Formula & Space group & System & Theory & Calculated VBM–CBM gap [eV] & lab value \\
\hline
hexagonal Cs1 Lu1 O2 & P6₃/mmc & - & HSE06 & 4.00 & - \\
cubic Os1 Th1 & Pm3̄m & - & r²SCAN+rVV10 & 0.00 & - \\
hexagonal cesium magnesium iodide (CsMgI₃) & P6₃/mmc & - & HSE06 & 4.05 & band gap = 4.8 eV (CsNiCl3 type, approximate value) \\
monoclinic Br1 Cl4 Y1 & P2₁ & ISPIN = 1 & r²SCAN+rVV10 & 1.87 & - \\
monoclinic Ca2 O6 Sn1 Ti1 & P2₁/c & - & HSE06 & 4.05 & - \\
ThAg2As2 & R-3m & - & HSE06 & 0.67 & - \\
α-hafnium nitride iodide & - & - & HSE06 & 2.62 & - \\
cotunnite-type calcium hydride & Pnma & - & HSE06 & 4.05 & - \\
Sr2GaSbO6 & Fm-3m & - & HSE06 & 3.03 & Sr2GaSbO6 (I4/m): band gap = 3.52 eV (powder, 295 K, diffuse reflectance) \\
orthorhombic F26 Zr7 & Ibam & - & r2SCAN & 0.23 & - \\
thallium cadmium fluoride fluoroperovskite & Pm3̄m & - & HSE06 & 5.50 & - \\
La3Be2Ga3WO14 & P321 & - & PBEsol & 1.96 & - \\